First-principles data

According to DFT (PBE), MoVS4 (P21/c) (at 5 GPa) has a cell parameter a of 5.826 Å, a cell length b of 5.834 Å, a cell length c of 5.833 Å, a theoretical density of 4.610 g/cm3, an avg. NN distance rNN of 2.398 Å and a mean distance d_avg of the 6 nearest atoms from the Mo site of 2.412 Å.
At the DFT (PBE) level, NaAu2 (Fd-3m) (-1.5% biaxial strain in the (001) plane) shows a D(EF) of 0.238 states/eV per atom, an E_strained − E_unstrained of 2.620 meV per atom and a mean in-plane stress σ∥ (positive = tensile) of -1.427 GPa.
According to DFT (PBEsol), FeNiB2 (Amm2) has an average volume per atom of 7.8 Å³/atom.
According to DFT-LDA, GeSiO4 (C2) (+0.8% biaxial strain in the (001) plane) has a cell parameter a of 4.931 Å, a cell length b of 8.943 Å, a cell length c of 8.254 Å, a theoretical density of 3.006 g/cm3, an avg. NN distance rNN of 1.641 Å and a minimum first-shell distance around Si of 1.604 Å.
At the r2SCAN meta-GGA level, trigonal barium disilicide (P-3m1) (at 4 GPa) shows a density of electronic states g(E) within roughly 0.2 eV on either side of the Fermi level of 0.357 states/eV per atom and a Fermi velocity averaged over the Fermi surface of 6.152 10⁵ m/s.
At the revPBE level, a two-dimensional (2D) nanosheet of tin(IV) selenide (-1.2% biaxial strain in its plane) shows an ionization potential of 5.91 eV.
According to DFT (PBE), Ta3NbTi2C6 (Pm) (+2.25% biaxial strain in the (001) plane) has a cell parameter a of 5.551 Å, a cell length b of 3.211 Å, a cell length c of 7.576 Å, a theoretical density of 9.881 g/cm3, an avg. NN distance rNN of 2.214 Å and a minimum first-shell distance around Nb of 2.213 Å.
At the MACE-MPA-0 (machine-learned potential) level, SnAuAg (I4/mmm) (+1.5% uniaxial strain along [110]) shows an E_strained − E_unstrained of 0.877 meV per atom and a uniaxial stress (+ tensile, − compressive) of 0.865 GPa.
According to GW (G0W0@PBE), boron nitride (P63/mmc) (-1% biaxial strain in the (0001) plane) has a calculated energy band gap of 5.37 eV. Experimentally, unstrained BN (hexagonal, P63/mmc) has a band gap of 6.4 eV (approximate).
At the DFT (PBEsol) level, AgNiY2Mg (Cmmm) (+1.5% biaxial strain in the (100) plane) (remark: doubtful) shows a density of electronic states g(E) within roughly 0.2 eV on either side of the Fermi level of 0.747 states/eV per atom.
According to LAK, WInO3 (Pm-3m) (started as R-3c) (remark: doubtful) has a density of electronic states g(E) within roughly 0.4 eV on either side of the Fermi level of 0.248 states/eV per atom.
According to revTPSS, CuAlO2 (Cmc21) (at 2.5 GPa) has an average volume per atom of 10.6 Å³/atom. As measured, CuAlO2 (R-3m) at ambient pressure has a volume of 10.04 Å³/atom (diffraction).
According to MACE-MPA-0 (machine-learned potential), L12-ordered PtFe3 (at 6 GPa) has a min. optical phonon freq. at Γ (imag. as negative) of 136.4 cm^-1.
At the PBE+D3(BJ) level, VPt2Se4Te2 (P-3m1) (-2% biaxial strain in the (0001) plane) shows a strain component in the direction normal to (0001) of 3.760 %.
According to TPSS, L11 CuNi has a Fermi velocity averaged over the Fermi surface of 3.688 10⁵ m/s.
At the PBE0@PBE level, a two-dimensional (2D) nanosheet of bismuth trisulfide (-2% biaxial strain in its plane) shows a calculated energy band gap of 2.46 eV.